First-principles data

* monoclinic indium monoselenide: optB88-vdW computed bandgap energy 0.69 eV; vs experimental value: InSe (phase not stated): band gap 1.26 eV (bulk)
* ordered Ge0.3Si0.7 (space group R3m, No. 160): HSEsol computed bandgap energy 0.95 eV; vs experimental value: Ge0.3Si0.7 (alloy, amorphous): optical gap 1.5 eV (film, hydrogenated (a-SiGe:H), Tauc plot)
* BiSbS3, two-dimensional (2D) nanosheet: HSE06@PBE computed bandgap energy 1.87 eV
* ferroelectric lithium tantalate: r2SCAN computed bandgap energy 4.24 eV; vs experimental value: band gap 4.7 eV
* LAO (space group I4/mcm, No. 140): HSE06 computed bandgap energy 4.94 eV; vs experimental value: LaAlO3 (amorphous): band gap 5.6 eV
* SnSSe (space group P3m1, No. 156): HSE03 computed bandgap energy 1.03 eV; vs experimental value: SnSSe (alloy, P-3m1): band gap 1.59 eV (nanostructure, diffuse reflectance)
* gamma-potassium nitrate: GW (G0W0 from LDA) computed bandgap energy 7.17 eV
* manganese dioxide (space group Pnnm, No. 58): PBEsol computed bandgap energy 0.00 eV; vs experimental value: MnO2 (pyrolusite, P42/mnm): band gap 0.25 eV